First-principles data

| crystal | symmetry | system | method | remark | result | expt. |
|---|---|---|---|---|---|---|
| monoclinic KHBr<sub>2</sub> | C2/c | - | DFT-r2SCAN | - | first-shell ⟨d⟩ at the Br site 1.704 angstrom | - |
| orthorhombic ScTiNO<sub>2</sub> | I2<sub>1</sub>2<sub>1</sub>2<sub>1</sub> | - | DFT-HSE06 | - | calculated energy band gap 2.52 eV | - |
| hexagonal SrAu<sub>3</sub>Ag<sub>2</sub> | P6/mmm | - | DFT-r2SCAN | - | (ρλ)_c 9.603 10⁻¹⁶ Ω m² | - |
| Ba3Sr | P4/mmm | - | WC | - | average Fermi velocity 3.797 10⁵ m/s | - |
| rhombohedral ZnSiN<sub>2</sub> | R3m | - | rev-vdW-DF2 | - | atomic volume 10.6 Å³ per atom | - |
| Ti5Cu | Cmmm | - | r2SCAN+rVV10 | - | atomic volume 16.0 Å³ per atom | - |
| monoclinic Hg<sub>2</sub>C<sub>2</sub>P<sub>3</sub>N | P2<sub>1</sub> | - | DFT (LDA) | doubtful: it includes the strain energy of another functional's geometry | mixing enthalpy with respect to P21/c HgCN<sub>2</sub> and P21/c HgCP<sub>2</sub> -66.46 meV per atom | - |
| orthorhombic La<sub>4</sub>Se<sub>3</sub>O<sub>4</sub> | Amm2 | - | DFT-HSE06 | - | calculated energy band gap 2.21 eV | band gap = 1.89 eV (diffuse reflectance) |
| tetragonal RuRhAu<sub>2</sub> | I-4m2 | - | OFR2 | - | atomic volume 15.2 Å³ per atom | - |
| hexagonal B<sub>2</sub>Cl<sub>3</sub>I<sub>3</sub> | P-6 | - | rVV10 | without LO-TO splitting | top zone-centre optical mode 883 cm-1 | - |
| rhombohedral NaMgAs | R-3m | - | PET-MAD-S 1.6 (machine-learned potential) | - | formation energy -0.78 eV per atom | - |
| rhombohedral Be<sub>2</sub>Pb<sub>3</sub>S<sub>3</sub>Se<sub>2</sub> | R-3m | - | DFT-PBEsol | without LO-TO splitting | top zone-centre optical mode 349 cm-1 | - |
| orthorhombic InGaO<sub>3</sub> | Cmc2<sub>1</sub> | -1.5% uniaxial deformation along [100] | MACE-MPA-0+D3(BJ) (machine-learned potential) | - | lowest q = 0 optical phonon frequency ν<sub>opt</sub> (minus sign if imaginary) 67.54 cm-1 | - |
| trigonal MgLaNi<sub>2</sub>As<sub>2</sub> | P-3m1 | - | DFT (LDA) | - | atomic volume 16.5 Å³ per atom | - |
| tetragonal TaAu<sub>3</sub> | P4/mmm | - | HSE12s | - | calculated energy band gap 0.00 eV | - |
| NbCo2B2 | I4/mmm | - | LDA (VWN) | - | DOS within ~0.2 eV of E<sub>F</sub> 0.642 states/eV per atom | - |
| tetragonal TiGa | P4/mmm | - | OFR2 | - | formation energy -0.08 eV per atom | - |
| tetragonal MoNiCu<sub>2</sub> | P4mm | - | DFT-PBEsol | - | lowest q = 0 optical phonon frequency ν<sub>opt</sub> (minus sign if imaginary) 136.9 cm-1 | - |
| cubic TiTaCr<sub>4</sub> | F-43m | - | r2SCAN+rVV10 | - | DOS within ~0.2 eV of E<sub>F</sub> 0.555 states/eV per atom | - |
| monoclinic CaGa<sub>2</sub>S<sub>2</sub>Te<sub>2</sub> | C2 | - | PET-OMAD-S+D3(BJ) (machine-learned potential) | - | atomic volume 26.4 Å³ per atom | - |
| CsCl-type NiMn | - | - | HSE12 | - | calculated energy band gap 0.00 eV | NiMn (L1_0, P4/mmm): band gap = 0 eV (a metal, no gap) |
| tetragonal Rb<sub>2</sub>PdH<sub>2</sub> | I4/mmm | - | RPA@r2SCAN | - | formation energy -0.28 eV per atom | - |
| BaCaAg2As2 | P-3m1 | - | DFT-PBEsol | without LO-TO splitting | top zone-centre optical mode 198 cm-1 | - |
| orthorhombic TeOBr<sub>2</sub> | Pca2<sub>1</sub> | - | HSE06+D3(BJ) | doubtful: it relaxed to a cell whose proportions differ from the given one's by over 8% | calculated energy band gap 3.14 eV | - |
| Tl2PdClBr3 | Amm2 | - | MACE-MPA-0 (machine-learned potential) | - | K<sub>0</sub> 11 GPa | - |
| 2H-TaS<sub>2</sub> | - | -1.5% uniaxial deformation along [11-20] | DFT (LDA) | - | atomic volume 17.7 Å³ per atom | unstrained TaS2 (P63/mmc): volume = 19.18 Å³/atom (diffraction) |
| cubic Sr<sub>3</sub>CaAu | Pm-3m | - | MACE-MPA-0 (machine-learned potential) | - | formation energy -0.30 eV per atom | - |
| tetragonal Pd<sub>2</sub>Ag<sub>2</sub>Al | I4/mmm | - | DFT-PBEsol | - | lowest q = 0 optical phonon frequency ν<sub>opt</sub> (minus sign if imaginary) 86.03 cm-1; basal-plane ρ<sub>e</sub>-ph at room temperature 4.154 μΩ cm; c-axis resistivity due to electron-phonon scattering at room temperature 3.127 μΩ cm; EPC constant λ 0.136; electronic MFP λ<sub>e</sub> (T = 300 K) 35.38 nm | - |
| tetragonal TaAl<sub>5</sub> | P4/mmm | - | DFT-PBEsol | - | DOS within ~0.2 eV of E<sub>F</sub> 0.572 states/eV per atom; intraband plasma frequency ω<sub>p</sub> (isotropic average) 7.080 eV; Drude plasma frequency for light polarized in the basal plane 7.387 eV; bare c-axis plasma frequency ω<sub>p</sub>,c 6.422 eV; ρ<sub>0λ</sub> averaged over transport directions 8.219 10⁻¹⁶ Ω m²; (ρλ)_ab 7.847 10⁻¹⁶ Ω m² | - |
| wurtzite CdSe | P6<sub>3</sub>mc | +1.5% [11-20] uniaxial strain, lateral dimensions fixed | TPSSh | - | calculated E<sub>g</sub> (direct) 1.356 eV | unstrained CdSe (P63mc): band gap = 1.7 eV (300 K) |
| tetragonal Sc<sub>6</sub>AlN<sub>7</sub> | I4/mmm | - | DFT-PBEsol | - | atomic volume 10.8 Å³ per atom | - |
| trigonal Al<sub>3</sub>P<sub>2</sub>Sb | P3m1 | -0.8% uniaxial deformation along [11-20] | DFT-r2SCAN | - | avg. transverse strain ε<sub>T</sub> 0.190 % | - |